At the DFT (PBEsol) level, CaNi<sub>2</sub>As<sub>2</sub> (I4/mmm) shows a calculated E<sub>gap</sub> of 0.00 eV. Experiment gives it a band gap of 0 eV (a metal, no gap).

According to GW (G₀W₀@PBEsol), cubic BAs (F-43m) (at 10 GPa) has a calculated E<sub>gap</sub> of 1.69 eV. In experiments on BAs (cubic (zinc blende), F-43m) at ambient pressure, the band gap is 1.82 eV (single crystal, 300 K, UV-visible absorption).

According to PBE+D3(BJ), 3C-SiC (F-43m) (-2% uniaxial strain along [110]) has a calculated E<sub>gap</sub> of 1.19 eV. In the lab, unstrained SiC (3C, F-43m) shows a band gap of 2.36 eV (298 K).

At the GW (G₀W₀@PBE) level, ordered AlAs<sub>0.5</sub>Sb<sub>0.5</sub> (P-4m2) (-2.4% uniaxial strain along [001]) shows a calculated E<sub>gap</sub> of 1.19 eV.

At the HSE06@PBE level, ilmenite-type MgGeO<sub>3</sub> (R-3) (at 4 GPa) shows a calculated E<sub>gap</sub> of 5.95 eV. Experiment gives MgGeO3 (Pbca) at ambient pressure an optical gap of 5.68 eV (polycrystal, 295 K, diffuse reflectance).

According to DFT (LDA), ZrPtGe (F-43m) (-2% biaxial strain in the (111) plane) has a calculated E<sub>gap</sub> of 1.16 eV.

According to DFT (PBE), AgInTe<sub>2</sub> chalcopyrite (remark: doubtful: the gap is so narrow that the bands may be crossed or inverted) has a calculated E<sub>gap</sub> of 0.07 eV. Experimentally, it has a band gap of 0.96 eV.

According to hybrid DFT (HSE06), CsAu (Pm-3m) has a calculated E<sub>gap</sub> of 1.01 eV. Measurements on it find an optical gap of 2.5 eV (strong excitonic absorption threshold, weaker absorption at lower energies, optical absorption).

At the DFT (PBEsol) level, beta-PbO2 (P42/mnm) (at 6 GPa) shows a calculated E<sub>gap</sub> of 0.00 eV. Measurements on PbO2 (β, P42/mnm) at ambient pressure find an optical gap of 1.7 eV.

At the PBEsol+SOC level, YNiSb (F-43m) shows a calculated E<sub>gap</sub> of 0.27 eV.

According to HSE06@PBE, antifluorite Rb<sub>2</sub>Se (Fm-3m) (-2.25% biaxial strain in the (001) plane) has a calculated E<sub>gap</sub> of 2.67 eV.

According to DFT (LDA), rock-salt SrS has a calculated E<sub>gap</sub> of 2.12 eV. Measurements on it find a band gap of 4.32 eV (an indirect gap, at an unstated temperature).

At the HSE06@PBE level, Al<sub>3</sub>P<sub>2</sub>As (P3m1) shows a calculated E<sub>gap</sub> of 2.02 eV.

According to DFT (PBEsol), CaGaSnH (P3m1) has a calculated E<sub>gap</sub> of 0.21 eV.

According to HSE06@PBE, BeSO<sub>4</sub> (I-4) has a calculated E<sub>gap</sub> of 9.07 eV.

At the PBE0@PBE level, NaBiTe<sub>2</sub> (R-3m) shows a calculated E<sub>gap</sub> of 2.15 eV.

At the GW (G₀W₀@PBE) level, orthorhombic FeSe<sub>2</sub> shows a calculated E<sub>gap</sub> of 0.69 eV. When it is measured, the band gap is 0.9 eV.

At the HSE06@PBE level, MgZnO2 (R-3m) shows a calculated E<sub>gap</sub> of 4.47 eV. In experiments on Mg0.5Zn0.5O (alloy), the band gap is 4.5 eV (film).

At the GW (G₀W₀@PBEsol) level, ScYAlN<sub>3</sub> (P3m1) shows a calculated E<sub>gap</sub> of 1.09 eV.

According to HSE06@PBE, gahnite (ZnAl<sub>2</sub>O<sub>4</sub>) (+2.4% uniaxial strain along [001], other dimensions held) has a calculated E<sub>gap</sub> of 5.74 eV.

At the PBE0@PBE level, CaB<sub>2</sub>SnO<sub>6</sub> (R-3) shows a calculated E<sub>gap</sub> of 6.59 eV.

At the r2SCAN+D3(BJ) level, GeSSe (P3m1) (-1% uniaxial strain along [0001]) shows a calculated E<sub>gap</sub> of 0.32 eV.

At the DFT (LDA) level, GaBP2 (P3m1) shows a calculated E<sub>gap</sub> of 0.24 eV.

At the DFT (PBE) level, AuPd<sub>2</sub>InSn<sub>2</sub> (P-3m1) shows a calculated E<sub>gap</sub> of 0.00 eV.